Simulation summary

RuCo$_3$PtSi$_{10}$ (#8), at p = 12 GPa
functional: DFT-LDA
N(E) within ~0.4 eV of E$_F$: 0.236 states/eV per atom

Ni3CoB4 (Pm)
functional: DFT (PBEsol)
average distance from the Ni site to its 7 nearest neighbors: 2.133 Å

rutile hafnium oxide
functional: DFT (PBEsol)
crystallographic density D$_x$: 9.444 g/cc
c lattice constant: 3.198 Å
experiment: HfO2 (phase not stated): density = 10.2 g/cm³

YSc4N5 (I4/mmm)
functional: DFT (PBEsol)
N(E) within ~0.2 eV of E$_F$: 0.029 states/eV per atom
VRH shear modulus G: 152.8 GPa
isotropic Young's modulus in the Voigt–Reuss–Hill (VRH) scheme: 365.0 GPa
C$_{11}$: 401.9 GPa
C$_{12}$: 93.57 GPa
C$_{13}$: 98.52 GPa

K2NiF4-type distrontium ruthenate
functional: LAK
N(E) within ~0.2 eV of E$_F$: 0.182 states/eV per atom
degree of spin polarisation around E$_F$: -98.62 %
maximum local spin moment: 1.396 μ_B

Co$_3$PdGeSi$_3$ (#6)
functional: MACE-MPA-0 (machine-learned potential)
bulk modulus: 164 GPa

NaMgVO$_4$ (#63)
functional: DFT (PBEsol)
theoretical minimum direct band gap: 3.627 eV

AlB$_2$P$_2$Sb (#156), fixed AlB$_2$P$_2$As cell
functional: r2SCAN meta-GGA
theoretical minimum direct band gap: 1.112 eV

Ni$_6$Al$_7$In$_2$ (#146), -2.4% strain applied along the [1-100] axis
functional: PET-OMAD-S (machine-learned potential)
E$_{strain}$: 4.653 meV atom⁻¹
longitudinal stress in uniaxial tension (+) or compression (−): -4.309 GPa

KCuH$_3$ (#221)
functional: DFT (PBEsol)
bulk modulus: 63 GPa

W$_2$Sn$_2$Se$_7$Te (#156)
functional: r2SCAN+rVV10
N(E) within ~0.4 eV of E$_F$: 0.231 states/eV per atom

Cs$_2$HgS$_2$O$_6$ (#166)
functional: HSE06@PBE
theoretical bandgap energy: 3.2 eV

CoPdNi (#156), (11-20) in-plane biaxial strain of -2%
functional: EAM (force field)
mean atomic volume: 12 A^3/atom

KLaTi$_2$O$_6$ (#38), at p = 4 GPa
functional: DFT (PBE)
cell parameter a: 7.834 Å
b-axis length: 5.521 Å
c lattice constant: 5.521 Å
crystallographic density D$_x$: 5.142 g/cc
average nearest-neighbour interatomic distance: 2.087 Å

CdGa$_2$Bi$_2$ (#65)
functional: r2SCAN meta-GGA
N(E) within ~0.2 eV of E$_F$: 0.473 states/eV per atom

SiSSe (#24)
functional: HSE06@PBE
theoretical minimum direct band gap: 3.514 eV

MgFeClBr3, sheet, +2% uniaxial strain in its plane, at right angles to a shortest lattice vector
functional: DFT (PBEsol)
work function: 5.2 eV

HgZnSe2 (P3m1), -1.2% uniaxial strain along [1-100]
functional: DFT (PBEsol)
E$_{strain}$: 0.572 meV atom⁻¹
longitudinal stress in uniaxial tension (+) or compression (−): -0.523 GPa

Be$_3$CdS$_2$Te$_2$ (#160)
functional: DFT (PBE)
mean atomic volume: 21 A^3/atom

CuCdS$_2$ (#115), fixed CuZnS$_2$ cell
functional: DFT (PBE)
N(E) within ~0.2 eV of E$_F$: 0.654 states/eV per atom
mean Fermi speed: 3.520 10⁵ m/s

HfZr$_3$O$_8$ (#115), (001) in-plane biaxial strain of +1.5%
functional: DFT (PBE)
mean atomic volume: 12 A^3/atom

RhAgCu (#156)
functional: DFT (PBEsol)
crystallographic density D$_x$: 10.94 g/cc
average nearest-neighbour interatomic distance: 2.613 Å
cell parameter a: 2.701 Å
c lattice constant: 6.592 Å
average distance from the Rh site to its 12 nearest neighbors: 2.701 Å

Ta$_3$Mo$_3$C$_4$Si$_2$ (#164)
functional: DFT (PBE)
N(E) within ~0.4 eV of E$_F$: 0.540 states/eV per atom

InSb (indium antimonide)
functional: r2SCAN meta-GGA
mean atomic volume: 35 A^3/atom
experiment: volume = 33.85 Å³/atom (diffraction)

PdPt$_2$Ni (#47), -3.6% strain applied along the [010] axis
functional: DFT (PBE)
distance from palladium to the furthest atom in its first coordination sphere: 2.829 Å
average Poisson strain: 1.574 %

InRbCs2F6 (Fm-3m, cubic), uniaxial [111] strain of -4.5%, laterally clamped
functional: DFT (PBEsol)
CBM effective mass: 0.49 m_e

RuCo2NiSi8 (C2/m), at 6 GPa
functional: DFT (PBE)
N(E) within ~0.4 eV of E$_F$: 0.347 states/eV per atom

AuAg (#221)
functional: PET-OMAD-S (machine-learned potential)
mean atomic volume: 17 A^3/atom

Fe2Se3O9 (P63/m)
functional: DFT (PBEsol)
remark: not the ground state
mean atomic volume: 14 A^3/atom
experiment: volume = 14.04 Å³/atom (293 K, diffraction)

TlAlPAs (#156)
functional: DFT (PBEsol)
E$_f$: -0.1 eV/atom

bismuth-I, (0001) in-plane biaxial strain of +1.5%
functional: PET-MAD-S 1.6 (machine-learned potential)
mean atomic volume: 37 A^3/atom
experiment: unstrained Bi (R-3m): volume = 35.39 Å³/atom (diffraction)

NbRu2Al (Fm-3m)
functional: optB88-vdW
E$_f$: -0.7 eV/atom